Calculated properties

r²SCAN gives Fe2Sr3O5Cl2 in I4/mmm (remark: not the ground state) a N(E) within ~0.4 eV of EF of 0.179 states/eV per atom, a spin polarization ratio near the Fermi energy of -47.61 % and a maximum site-projected spin moment of 3.540 μ_B. As measured, Fe2Sr3O5Cl2 (I4/mmm) has an ordered moment of 4.4 μB (for Fe, at a low temperature, by neutron diffraction, on a powder).

HSEsol gives the (11-20) surface plane of ZnCdTe2 in P3m1 (4.5 Å thick film) a calculated minimum direct band gap of 3.170 eV.

PBE gives the (10-10) surface plane of hcp Lu (18.2 Å thick film) an average distance from each atom to its closest neighbor of 3.370 Å, a slab thickness between the outermost nuclei of 16.04 Å and a shortest interatomic contact of 3.308 Å.

PBEsol predicts that a neutral aluminum monovacancy in Al2AsSb in P-4m2 (32-atom supercell, elemental reference states) has a ΔEf of 2.8 eV.

PET-MAD-S 1.6 (machine-learned potential) gives SnSi3 in C2/m an atomic volume of 23 Å^3/atom.

PET-OMat-S (machine-learned potential) predicts that the (010) surface plane of VHf2CN2 in Imm2 (8.9 Å thick film) (remark: not the ground state) has a surface energy σ of 1.2 J/m².

PBEsol gives the (010) surface of PdNiGeSi in Pmn21 (10.9 Å film) a surface energy σ of 1.6 J/m².

PBEsol gives VNbC2 in P-6m2 (remark: without LO-TO splitting) a highest optical phonon frequency at Γ of 681 1/cm.

LDA predicts that the (11-20) surface of ScCu2AlO4 in P-3m1 (4.5 Å film) has an electron affinity (EA) of 3.1 eV.

LDA gives the (100) surface plane of AlGa in C2/m (9.5 Å thick film) an electron work function of 4.3 eV.

PET-OMAD-S+D3(BJ) (machine-learned potential) predicts that Al6GaSiAs8 in P1 (small pair separation) has an energy change ΔE on forming the pair from isolated defects of 0.487 eV.

PBEsol gives the (11-20) surface plane of hexagonal La2O3 in P-3m1 (9.8 Å thick film) a surface energy σ of 1.1 J/m².